First-principles data

compound & symmetry & experiment & theory & volume [Å3/atom] \\
\hline
Ni$_{3}$Fe & No. 12 & Ni3Fe (Pm-3m): volume 11.14 Å³/atom (diffraction) & EAM (force field) & 11.1 \\